formula & space group & system & theory & remark & result & measured \\
\hline
ordered Cd0.75Zn0.25Se0.75Te0.25 & No. 6 & - & r2SCAN & - & heat of formation -0.7 eV atom⁻¹ & - \\
BaCaAuSb & No. 216 & - & TM & - & heat of formation -0.8 eV atom⁻¹ & - \\
YCuZn & No. 63 & - & HISS & - & D(E) averaged from about 0.2 eV below to about 0.2 eV above E_F 0.432 states/eV per atom & - \\
TiTa2CN2 & No. 156 & fixed TiW2CN2 cell & PBEsol+DMFT & - & maximum dynamically screened moment of a d shell in the paramagnetic state 0.171 μ_B; max. d-shell μ_inst 1.436 μ_B; quasiparticle mass enhancement 1/Z 1.137 & - \\
MgScIrSi & F-43m & - & r2SCAN & - & heat of formation -0.6 eV atom⁻¹ & - \\
Nb7Ta & I4/mmm & - & HSE06 & - & computed VBM–CBM gap 0.0 eV & - \\
Gd2ScInO & No. 123 & - & HSE06 & not the ground state & heat of formation -1.5 eV atom⁻¹ & - \\
PSeCl & No. 160 & - & MGGAC & - & electron effective mass 0.31 m_0 & - \\
HfSn3S7Se & No. 156 & - & HSE06 & - & computed VBM–CBM gap 1.5 eV & - \\
VRh & No. 65 & (100) plane strained biaxially by +1.5% & PBEsol & - & atomic volume 13 A^3/atom & unstrained VRh (P4/mmm): volume 13.58 Å³/atom (diffraction) \\
Sc2Pd2Zn & Immm & - & r2SCAN & - & computed VBM–CBM gap 0.0 eV & - \\
TaCo2Al & No. 225 & under uniaxial strain of -2.25% in the [110] direction, other dimensions fixed & SevenNet-0 (machine-learned potential) & - & lowest optical phonon frequency at Γ (imaginary shown as negative) 78.47 1/cm & - \\
NbOsSb & No. 216 & - & PBEsol & doubtful: the gap is so narrow that the bands may be inverted & electron effective mass 0.28 m_0 & - \\
B5Al2P4As3 & No. 160 & - & HSE06 & - & computed VBM–CBM gap 0.0 eV & - \\
NbMoSeTe3 & No. 156 & - & HSE06 & - & computed VBM–CBM gap 0.0 eV & - \\
NaInS2 & No. 160 & - & PBEsol & - & mean long-wavelength refractive index 2.444 & - \\
Sc4SbGaN2 & P-6m2 & - & MS-PBEl & - & computed VBM–CBM gap 0.0 eV & - \\
BaBi2O4 & No. 166 & - & optB88-vdW & - & atomic volume 21 A^3/atom & - \\
Pb2Te5 & No. 12 & - & WC & doubtful: it includes the strain energy of another functional's geometry & heat of formation 0.0 eV atom⁻¹ & - \\
LiRh2Si & Immm & - & PBEsol & - & atomic volume 12 A^3/atom & - \\
ordered In0.25Ga0.75P0.5Sb0.5 & No. 115 & - & HSE12 & - & computed lowest direct band-gap energy E_dir 0.924 eV & - \\
ordered Ge0.5Si0.5C & No. 187 & at a pressure of 1.5 GPa & r2SCAN+D3(BJ) & - & ΔV/V_0 -4.519 % & - \\
half-Heusler TiPtGe & F-43m & +1.6% biaxial strain in the (001) plane & PBEsol & - & energy difference ΔE with respect to the unstrained lattice 4.873 meV atom⁻¹; direction-averaged in-plane stress σ_ip (positive for tension) 3.016 GPa & - \\
Ir5Al4Ge & No. 123 & under uniaxial strain of -1% in the [110] direction & v2-sregTM & - & computed VBM–CBM gap 0.0 eV & - \\